r2SCAN meta-GGA predicts that BiTlOF₂ [P2₁/m, No. 11] has a formation energy of -1.88 eV/atom. r2SCAN meta-GGA predicts that double perovskite MgSr₂TeO₆ [I4/m, No. 87] has a formation energy of -2.55 eV/atom. HSE06 hybrid DFT gives MnCoF₆ [R3̄, No. 148] a formation energy of -2.55 eV/atom. r2SCAN meta-GGA predicts that Pb₃TlO₄ [P4mm, No. 99] has a formation energy of -1.04 eV/atom. r2SCAN meta-GGA predicts that RbNaCu2Se4 [P4/m] has a formation energy of -0.62 eV/atom. r2SCAN meta-GGA gives SrThO3 [Pnma] a formation energy of -3.63 eV/atom. r2SCAN+U predicts that Cs3NiO2(O2)2 [C2/c] has a formation energy of -1.09 eV/atom. r2SCAN+rVV10 predicts that YFeI [P63/mmc] has a formation energy of -0.69 eV/atom. DFT (PBEsol) predicts that V₄CuS₈ [F4̄3m, No. 216] has a formation energy of -0.89 eV/atom. r2SCAN+U gives MnBaO₂ [P3₁21, No. 152] a formation energy of -2.46 eV/atom. r2SCAN meta-GGA gives CuNi₇CoCa₃ [R3m, No. 160] a formation energy of -0.07 eV/atom. DFT (PBE) gives NbWB2 [Amm2] a formation energy of -0.61 eV/atom. r2SCAN meta-GGA predicts that Rb2CuF6 [I4/mmm] has a formation energy of -2.21 eV/atom. r2SCAN+U predicts that NaTiVF6 [P1] has a formation energy of -3.29 eV/atom. DFT (PBE) gives Ru₂CeSi₂ [I4/mmm, No. 139] a formation energy of -0.86 eV/atom. r2SCAN meta-GGA predicts that CoCr₃Sr₂As₄ [C2/m, No. 12] has a formation energy of -0.63 eV/atom. r2SCAN meta-GGA gives IrZrHf [I4/mmm, No. 139] a formation energy of -0.64 eV/atom. r2SCAN+rVV10 gives Ca₇Se₆Cl₂ [P4/mmm, No. 123] a formation energy of -2.37 eV/atom. r2SCAN+rVV10 gives Ir₂Sn₃S₃ [R3̄, No. 148] a formation energy of -0.44 eV/atom. r2SCAN meta-GGA predicts that Fe₂KS₃ [Cmcm, No. 63] has a formation energy of -0.73 eV/atom. r2SCAN meta-GGA gives BiTl₂Na [P4₂/mmc, No. 131] a formation energy of -0.20 eV/atom. HSEsol predicts that CsGeCl₃ [P2₁/m, No. 11] has a formation energy of -1.43 eV/atom. r2SCAN meta-GGA predicts that PtIrKAs₂ [I4̄m2, No. 119] (without spin polarization) has a formation energy of -0.46 eV/atom. r2SCAN+U predicts that V₂Rb₇I₅Br₆ [C2/m, No. 12] has a formation energy of -1.59 eV/atom. r2SCANh predicts that AlNaSi [P4/nmm, No. 129] has a formation energy of -0.15 eV/atom. r2SCAN meta-GGA gives NiMn₄Sb₅ [P6̄m2, No. 187] a formation energy of -0.23 eV/atom. r2SCAN+rVV10 gives CaBe2N2 [I4/mcm] a formation energy of -1.29 eV/atom. r2SCAN meta-GGA predicts that Cr₃CaCs₄Cl₁₂ [Im3̄, No. 204] has a formation energy of -2.02 eV/atom. r2SCAN meta-GGA predicts that LaSbS [P4/nmm, No. 129] has a formation energy of -1.83 eV/atom. r2SCAN+rVV10 gives Cs₃SeS₂ [P31m, No. 157] a formation energy of -1.15 eV/atom. In the lab, Si3N4 (Fd-3m) shows a formation enthalpy of -776 kJ/mol (powder, oxide melt drop solution calorimetry). r2SCAN meta-GGA predicts that γ-Si₃N₄ has a formation energy of -1.12 eV/atom. Experimentally, BaZrO3 (Pm-3m) has a formation enthalpy of -1780 kJ/mol (cubic perovskite, powder, 298.15 K, emf third-law analysis combined with binary oxide data). r2SCANh gives cubic BaZrO3 [Pm-3m] a formation energy of -3.62 eV/atom.